DFT results

- hafnium monosulfide (space group No. 186): MACE-MPA-0 (machine-learned potential) energy relative to the P-6m2 phase 401.4 meV atom⁻¹
- D019 Ni3Sn, -2.4% uniaxial strain parallel to [1-100]: PBEsol volume 12.3 A^3/atom; vs experiment: unstrained Ni3Sn (P63/mmc): volume 12.89 Å³/atom (diffraction)
- scandium indium niobium sulfide (ScInNb2S8) (space group No. 3): PBEsol (remark: doubtful: the cell and its end members may not have kept one structure) E_mix (ref. ScNbS4 and InNbS4, both P2/c) 7.090 meV atom⁻¹
- gallium aluminum nitride (GaAl4N5) (space group No. 87): WC calculated minimum vertical band gap 3.744 eV